With r2SCAN0, we obtain for chalcopyrite lithium indium telluride a calculated minimum direct energy gap of 3.23 eV. In the lab, it shows a band gap of 1.46 eV (chalcopyrite).

With SCAN, we obtain for orthorhombic lanthanum scandate a lattice parameter a of 5.778 Å, a lattice parameter b of 8.088 Å and a unit-cell edge length c of 5.665 Å. Experiment gives it a = 5.794, b = 8.095, c = 5.678 Å (295 K, on the paper's own axes).

With an optimally tuned hybrid with spin-orbit coupling, we obtain for AuTeI (space group P21/c) (on the r2SCAN+rVV10 structure) a calculated minimum direct energy gap of 1.47 eV. In the lab, it shows an optical gap of 0.9 eV (approximate value, spectral reflectance).

Calculations on rutile zinc difluoride (space group P4<sub>2</sub>/mnm) with B3LYP yield an elastic tensor component C<sub>33</sub> of 194 GPa, an elastic tensor component C<sub>44</sub> of 36.0 GPa and an elastic tensor component C<sub>66</sub> of 77.9 GPa. When it is measured, the C33 is 192.2 GPa, the C44 is 39.5 GPa and the C66 is 80.7 GPa.

With AM05, we obtain for Os (osmium) (space group P6<sub>3</sub>/mmc) a longitudinal acoustic velocity (v<sub>L</sub>) of 6.02 km/s, a transverse sound velocity v<sub>t</sub> of 3.55 km/s and a θ<sub>Debye</sub> of 489 K. Experimentally, it has a longitudinal speed of sound of 5750 m/s (polycrystal, 293 K), a transverse speed of sound of 3340 m/s (hcp) and a Debye temperature of 500 K (hexagonal).

With BEEF-vdW, we obtain for Ni<sub>2</sub>B (dinickel boride) (space group I4/mcm) an E<sub>f</sub> of -0.25 eV atom⁻¹. When Ni2B (I4/mcm) is measured, the formation enthalpy is -0.22 eV/atom (tetragonal, 298 K).

With vdW-DF3-opt2, we obtain for perovskite potassium magnesium trifluoride (space group Pm-3m) an elastic tensor component C<sub>33</sub> of 140 GPa, an elastic tensor component C<sub>44</sub> of 47.3 GPa and an elastic tensor component C<sub>66</sub> of 47.3 GPa. When it is measured, the C44 is 49.83 GPa.

Calculations on LaPO<sub>4</sub> (lanthanum orthophosphate) (space group P2<sub>1</sub>/c) (structure relaxed at the r²SCAN level) with G0W0 and the Bethe-Salpeter equation, for the lowest exciton, which may be dark or indirect yield a calculated optical (excitonic) gap of 8.39 eV. Experiment gives it a band gap of 8.7 eV.

Calculations on orthorhombic ZnGeN2 (space group Pna21) with vdW-DF3-opt2 yield an E<sub>f</sub> of -0.32 eV atom⁻¹.

Calculations on σ-Ta2Al (space group P42/mnm) with r²SCAN yield an E<sub>f</sub> of -0.30 eV atom⁻¹. Experiment gives Ta2Al (P42/mnm) a formation enthalpy of -34.2 kJ/mol (298 K, Knudsen effusion mass spectrometry).

Calculations on L21 Ni<sub>2</sub>TaAl with rev-vdW-DF2 yield a cell volume per atom of 13.2 Å³/atom.

With r2SCAN0, we obtain for Ti<sub>2</sub>GaN MAX phase a lattice parameter a of 2.971 Å and a unit-cell edge length c of 13.232 Å. Measurements on it find a = 3 Å.

With RPBE, we obtain for Bi<sub>2</sub>Mo<sub>3</sub>O<sub>12</sub> (dibismuth trimolybdenum dodecaoxide) (space group P2<sub>1</sub>/c) (remark: it relaxed far from the starting structure) a lattice parameter a of 7.962 Å, a lattice parameter b of 14.735 Å, a unit-cell edge length c of 11.608 Å and a lattice angle β of 107.54 degrees.

With rev-vdW-DF2, we obtain for NiCr2O4 (space group Fd-3m) a μ<sub>spin</sub>(Ni) of 1.26 μB and a μ<sub>spin</sub>(Cr) of 2.23 μB. Experimentally, NiCr2O4 (Fddd) has an ordered moment of 1.83 μB (for Ni, 2 K, neutron powder diffraction) and an ordered moment of 1.49 μB (for Cr, 2 K, neutron powder diffraction).

Calculations on paramelaconite (Cu<sub>4</sub>O<sub>3</sub>) with optB88-vdW yield a μ<sub>spin</sub>(Cu) of 0.41 μB. Experimentally, it has an ordered moment of 0.46 μB (single crystal, for Cu, single-crystal neutron diffraction).

Calculations on InSb<sub>2</sub>S<sub>4</sub>Cl (space group C2/m) with HSE06+D3 yield a calculated band gap of 2.17 eV. In the lab, it shows a band gap of 1.8 eV (UV-vis diffuse reflectance).

Calculations on TlBiTe<sub>2</sub> (thallium bismuth telluride) (space group R-3m) with r2SCAN+D4 yield a cell volume per atom of 36.0 Å³/atom.

With HSE06+D3, we obtain for CoF2 (space group P42/mnm) (remark: D3 may have made this false) a calculated minimum direct energy gap of 5.03 eV.

Calculations on palladium cobaltate delafossite with GGA-PBE yield an isotropic shear modulus of 85.6 GPa, an E<sub>iso</sub> of 225 GPa, an orientation-averaged Poisson's ratio of 0.315, an elastic tensor component C<sub>11</sub> of 305 GPa, an elastic tensor component C<sub>12</sub> of 116 GPa and an elastic tensor component C<sub>13</sub> of 131 GPa.

With GGA-PBEsol, we obtain for Hg<sub>3</sub>AsS<sub>4</sub>Br (space group P6<sub>3</sub>mc) a cell volume per atom of 24.7 Å³/atom.

Calculations on Zn<sub>2</sub>P<sub>2</sub>S<sub>6</sub> (zinc phosphorus trisulfide) (space group C2/m) with r2SCAN+D4 yield an E<sub>f</sub> of -0.53 eV atom⁻¹.

With r2SCANh, we obtain for Cd<sub>4</sub>P<sub>2</sub>I<sub>3</sub> (space group Pbca) a lattice parameter a of 12.698 Å, a lattice parameter b of 13.024 Å and a unit-cell edge length c of 12.787 Å. Measurements on it find a = 12.654, b = 12.89, c = 12.725 Å (diffraction, on the paper's own axes).

Calculations on hexagonal YMO (space group P6<sub>3</sub>cm) with PBE+D3 (remark: in its own antiferromagnetic order) yield a net magnetization of 0.00 μB per atom. In experiments on YMnO3 (hexagonal, P63cm), the saturation moment per atom is 0.04 μB (in a saturating field, average per Mn over oxygen-deficient strained film on Al2O3 with coexisting ferromagnetic and antiferromagnetic regions, SQUID magnetometry).

Calculations on KTP-type potassium titanyl arsenate with HSEsol yield an E<sub>f</sub> of -2.31 eV atom⁻¹.

Calculations on CsCl-type cesium auride (space group Pm-3m) (structure relaxed at the r²SCAN level) with HISS yield a calculated minimum direct energy gap of 1.76 eV.

With revPBE, we obtain for 2H-zinc sulphide an elastic tensor component C<sub>33</sub> of 126 GPa, an elastic tensor component C<sub>44</sub> of 27.1 GPa and an elastic tensor component C<sub>66</sub> of 31.2 GPa. In experiments on it, the C33 is 138 GPa (single crystal, ultrasonic), the C44 is 28 GPa (single crystal, ultrasonic) and the C66 is 32.4 GPa.

With r²SCAN, we obtain for cubic Laves phase NbCo<sub>2</sub> an atomization energy per atom of 5.36 eV atom⁻¹.

Calculations on orthorhombic silver sulphate with MS2 yield a lattice parameter a of 5.484 Å, a lattice parameter b of 11.198 Å and a unit-cell edge length c of 12.475 Å. In the lab, it shows a = 5.796, b = 10.224, c = 12.667 Å (diffraction, on the paper's own axes).

Calculations on PbCrO<sub>4</sub> (lead chromate) (space group P2<sub>1</sub>/c) with r²SCAN yield an atomization energy per atom of 4.69 eV atom⁻¹. In the lab, PbCrO4 (P21/c) shows a cohesive energy of 2519.2 kJ/mol (298.15 K, atomisation enthalpy at 298 K).

With revPBE, we obtain for Re3B (space group Cmcm) (remark: from a calculation that gave no moduli) an elastic tensor component C<sub>11</sub> of 573 GPa, an elastic tensor component C<sub>12</sub> of 257 GPa, an elastic tensor component C<sub>13</sub> of 253 GPa, an elastic tensor component C<sub>33</sub> of 531 GPa, an elastic tensor component C<sub>44</sub> of -46.6 GPa and an elastic tensor component C<sub>66</sub> of 227 GPa.

Calculations on kyawthuite (BiSbO4) (space group C2/c) with LAK yield a cell volume per atom of 13.6 Å³/atom. In experiments on it, the volume is 12.86 Å³/atom (293 K, diffraction).

With r2SCAN+D4, we obtain for ZrIrSn (space group P-62c) an E<sub>f</sub> of -0.84 eV atom⁻¹.